[LAK] InCuCo2 (space group #156), at the lattice parameters of Co2CuAl: net moment = 0.90 μB per atom
[PBE0] SiGe (space group Pnma), +3% uniaxial strain along [010]: calculated smallest direct gap = 1.165 eV
[RPBE] Mo2Nb2Ge3Si5 (space group #38) (remark: doubtful: it includes the strain energy of another functional's geometry): energy of formation = -0.31 eV per atom
[SevenNet-0 (machine-learned potential)] Li2IrOsO6 (space group R-3), -3% biaxial strain in the (0001) plane: energy relative to the unstrained cell = 8.954 meV/atom, mean in-plane stress, positive in tension = -4.816 GPa
[DFT (LDA)] Hf3ZrN2 (space group Immm) (remark: doubtful: it includes the strain energy of another functional's geometry): energy relative to the Amm2 order = 0.334 meV/atom
[PET-OMat-S+D3(BJ) (machine-learned potential)] Hg3SO6 (space group #152), +1.2% biaxial strain parallel to (0001): energy relative to the unstrained cell = 2.085 meV/atom, mean in-plane stress, positive in tension = 1.807 GPa
[PET-MAD-S 1.6+D3(BJ) (machine-learned potential)] Al2GaNP2 (space group #156) (remark: without LO-TO splitting): top optical phonon = 608 cm⁻¹
[B3PW91] In2PAs (space group #115), -2% biaxial strain parallel to (100): calculated smallest direct gap = 1.277 eV
[DFT (PBEsol)] zinc metastannate (ZnSnO3) (space group #155), under 5 GPa pressure: lattice constant a = 5.237 Å, lattice constant c = 14.05 Å, density = 6.929 g/cm³, mean distance to the nearest neighbour = 2.016 Å, shortest distance from Sn to its first shell of neighbours = 2.027 Å, longest distance from Sn to its first shell of neighbours = 2.129 Å
[DFT (PBEsol)] AlGa2InO6 (space group #146): density = 6.168 g/cm³, mean distance to the nearest neighbour = 1.937 Å, lattice constant a = 5.078 Å, lattice constant c = 13.64 Å, mean distance from the In site to its 6 nearest neighbours = 2.174 Å
[PET-OMat-S (machine-learned potential)] nickel aluminate spinel: shear modulus (Hill average) = 75.71 GPa, Young's modulus (Hill average) = 200.0 GPa, elastic constant C11 = 246.4 GPa, elastic constant C12 = 156.2 GPa, elastic constant C44 = 107.2 GPa
[PBE0@PBE] GaIn7Te4Se4 (space group #6), -2% [100] uniaxial strain: calculated smallest direct gap = 1.426 eV
[rigid-ion Morse (force field)] Sn2GeSiO8 (space group C2/m): lowest optical phonon at the zone centre (negative if imaginary) = 12.03 cm⁻¹
[DFT (r2SCAN)] Cs6OCl4 (space group #167), +1% [0001] uniaxial strain: energy relative to the unstrained cell = 0.268 meV/atom, uniaxial stress, positive in tension = 0.222 GPa
[HSEsol] LiCrAsBr (space group P3m1): largest spin moment on one atom = 3.370 μB
[WC] CrLaGe2 (space group #63): density of states within about 0.2 eV of the Fermi level = 0.578 states/eV per atom, spin polarisation near the Fermi level = -11.96 %, largest spin moment on one atom = 3.294 μB
[rSCAN] TiHfN (space group #65), -3% biaxial strain parallel to (100): density of states within about 0.2 eV of the Fermi level = 0.399 states/eV per atom
[PET-MAD-S 1.6 (machine-learned potential)] La2BiSb3 (space group Aem2): energy of formation = -0.97 eV per atom
[BLYP] AlB2-type magnesium diboride: volume = 9.7 Å³ per atom [experiment: volume = 9.68 Å³/atom (diffraction)]
[revTPSS] AlB5P6 (space group #38) (remark: doubtful: it includes the strain energy of another functional's geometry): energy of formation = 0.15 eV per atom
[DFT (LDA)] cubic perovskite barium stannate: volume = 13.7 Å³ per atom [experiment: volume = 13.87 Å³/atom (diffraction)]
[DFT (PBEsol)] L21 Zn2CuAu: lowest optical phonon at the zone centre (negative if imaginary) = 105.8 cm⁻¹
[SevenNet-l3i5 (machine-learned potential)] AlLiCs2H6 (space group #225): energy of formation = -0.18 eV per atom
[DFT (PBEsol)] Ga2In2P3Sb (space group #38): bulk modulus = 64 GPa
[DFT (LDA)] β-tin selenide (space group #63) (remark: doubtful: the k-points may have missed a band edge, or a crossing of bands): calculated band gap = 0.27 eV [experiment: SnSe (orthorhombic Pnma layered): band gap = 0.83 eV (295 K, near-infrared absorption spectroscopy)]
[PBE+D2] hexagonal close-packed magnesium, +2.25% [11-20] uniaxial strain, lateral dimensions fixed (remark: doubtful): energy relative to the unstrained cell = 1.814 meV/atom
[DFT (r2SCAN)] WTi (space group #221), -2.4% [111] uniaxial strain: volume = 15.8 Å³ per atom
[MACE-MPA-0 (machine-learned potential)] Sr2TiSnO6 (space group P4/mmm), on the lattice of Ba2TiSnO6: elastic constant C44 = 80.38 GPa, Poisson's ratio (Hill average) = 0.218, longitudinal speed of sound in a polycrystal = 6.457 km/s, transverse speed of sound in a polycrystal = 3.876 km/s, elastic Debye temperature = 531.7 K
[DFT (PBEsol)] GeSb2S4, free-standing 2D crystal (remark: doubtful): ionization potential = 5.91 eV
[PET-OMAD-S (machine-learned potential)] Al2NAs (space group #156): bulk modulus = 99 GPa
[HSE06@PBE] Ge4SSe3 (space group Pm), +2% biaxial strain in the (001) plane, other dimensions held: calculated band gap = 1.59 eV [experiment: GeS0.25Se0.75 (alloy, Pnma): band gap = 1.27 eV (nanostructure, diffuse reflectance)]
[DFT (PBE)] Sn2NiCu5 (space group #38), under 10 GPa pressure: density of states at the Fermi level = 0.371 states/eV per atom